Q: What does r2SCAN give for Na2CuRhCl6 (R3) (remark: without LO-TO splitting)?
A: The highest zone-center phonon frequency is 316 cm⁻¹.

Q: What does HSE06 give for Cu2HgBrCl2I (#1) (+1.6% equibiaxial strain in (001), other strain components zero) (remark: without LO-TO splitting)?
A: The highest zone-center phonon frequency is 210 cm⁻¹.

Q: What does PBEsol give for LaTi2InC (#123) (remark: without LO-TO splitting)?
A: The highest zone-center phonon frequency is 537 cm⁻¹.

Q: What does r2SCAN+D3(BJ) give for AgAuCl4 (#15) ((001) plane strained biaxially by +1%) (remark: without LO-TO splitting)?
A: The highest zone-center phonon frequency is 348 cm⁻¹.

Q: What does SevenNet-0 (machine-learned potential) give for CuBiZrS4 (#74) (remark: without LO-TO splitting)?
A: The highest zone-center phonon frequency is 316 cm⁻¹.

Q: What does MACE-MPA-0 (machine-learned potential) give for Na2KPO4 (#121) (remark: without LO-TO splitting)?
A: The highest zone-center phonon frequency is 940 cm⁻¹.

Q: What does optB88-vdW give for beta-WB (remark: without LO-TO splitting)?
A: The highest zone-center phonon frequency is 622 cm⁻¹.

Task: estimate the WC result for YAuAgIn (F-43m) (remark: without LO-TO splitting).
Answer: highest zone-center phonon frequency 162 cm⁻¹

Q: What does PBEsol give for CaAgBiO4 (#82) (remark: without LO-TO splitting)?
A: The highest zone-center phonon frequency is 590 cm⁻¹.

Q: What does r2SCAN give for Cu2ZnHfS4 (#121) (remark: without LO-TO splitting)?
A: The highest zone-center phonon frequency is 373 cm⁻¹.

Q: What does LDA give for Zr2MoAu (#225) (cell parameters taken from Ti2MoAu) (remark: without LO-TO splitting)?
A: The highest zone-center phonon frequency is 250 cm⁻¹.

Q: What does PET-OMat-S (machine-learned potential) give for MgHgSn2As3P (P1) (+2.25% biaxial strain in the (001) plane, other dimensions held) (remark: without LO-TO splitting)?
A: The highest zone-center phonon frequency is 299 cm⁻¹.

Q: What does PBEsol give for CoNi3Cu2Sn2 (Fmmm) (at 1.5 GPa) (remark: without LO-TO splitting)?
A: The highest zone-center phonon frequency is 275 cm⁻¹.

Task: estimate the PET-OMat-S (machine-learned potential) result for BeZnSn2Sb3P (P1) (remark: without LO-TO splitting).
Answer: highest zone-center phonon frequency 515 cm⁻¹

Q: What does HSE06 give for Ti2ZnAl (#139) (remark: without LO-TO splitting)?
A: The highest zone-center phonon frequency is 321 cm⁻¹.

Task: estimate the PET-MAD-S 1.6 (machine-learned potential) result for K2HfBr6 (#12) (remark: without LO-TO splitting).
Answer: highest zone-center phonon frequency 205 cm⁻¹

Q: What does HSE06 give for ZrAl2 (#191) ([1-100] axis strained by -4.5%, remaining dimensions unchanged) (remark: without LO-TO splitting)?
A: The highest zone-center phonon frequency is 465 cm⁻¹.

Task: estimate the rVV10 result for HfZrTiTeS5 (#1) (remark: without LO-TO splitting).
Answer: highest zone-center phonon frequency 310 cm⁻¹

Q: What does r2SCAN give for HfPtSi (#44) (remark: without LO-TO splitting)?
A: The highest zone-center phonon frequency is 403 cm⁻¹.

Task: estimate the MACE-MPA-0 (machine-learned potential) result for Ca3Sc4O9 (#148) (remark: without LO-TO splitting).
Answer: highest zone-center phonon frequency 753 cm⁻¹

Q: What does PBEsol give for V3W5 (Im-3m) (-0.75% biaxial strain in the (110) plane) (remark: without LO-TO splitting)?
A: The highest zone-center phonon frequency is 311 cm⁻¹.

Q: What does PET-OMat-S+D3(BJ) (machine-learned potential) give for Zn4Sn3GeN8 (P1) (at 5 GPa) (remark: without LO-TO splitting)?
A: The highest zone-center phonon frequency is 707 cm⁻¹.

Task: estimate the PET-MAD-S 1.6 (machine-learned potential) result for Nb2AlC (R-3m) (-1.5% biaxial strain in the (0001) plane) (remark: without LO-TO splitting).
Answer: highest zone-center phonon frequency 639 cm⁻¹

Q: What does r2SCAN give for Li2TlAlSe4 (I-4) (-1% biaxial strain in the (001) plane) (remark: without LO-TO splitting)?
A: The highest zone-center phonon frequency is 371 cm⁻¹.

Q: What does GFN1-xTB (tight binding) give for 3R-NbS2 (+1% equibiaxial strain in (0001), other strain components zero) (remark: doubtful: it relaxed to a cell whose proportions differ from the given one's by over 8%; without LO-TO splitting)?
A: The highest zone-center phonon frequency is 330 cm⁻¹.
In the lab, unstrained NbS2 (3-layer polytype, R3m) shows a highest zone-centre phonon of 450 cm⁻¹ (Raman spectroscopy).

Task: estimate the HSE06 result for CrGa2 (#191) (remark: without LO-TO splitting).
Answer: highest zone-center phonon frequency 224 cm⁻¹

Task: estimate the r2SCAN result for ZnCdP4 (#7) (+1.5% [010]/[001] shear strain) (remark: without LO-TO splitting).
Answer: highest zone-center phonon frequency 469 cm⁻¹

Q: What does PET-OMAD-S (machine-learned potential) give for AlP (#136) (remark: without LO-TO splitting)?
A: The highest zone-center phonon frequency is 460 cm⁻¹.

Task: estimate the PBEsol result for FrAg3S2 (#164) (remark: without LO-TO splitting).
Answer: highest zone-center phonon frequency 362 cm⁻¹

Q: What does SevenNet-l3i5 (machine-learned potential) give for AgCuCdSiTe4 (#82) ((110) plane strained biaxially by -1%) (remark: without LO-TO splitting)?
A: The highest zone-center phonon frequency is 327 cm⁻¹.

Task: estimate the PET-MAD-S 1.6 (machine-learned potential) result for LaTaAs (#129) (remark: without LO-TO splitting).
Answer: highest zone-center phonon frequency 185 cm⁻¹

Q: What does MACE-MPA-0 (machine-learned potential) give for ZrFe4Au (#216) (remark: without LO-TO splitting)?
A: The highest zone-center phonon frequency is 220 cm⁻¹.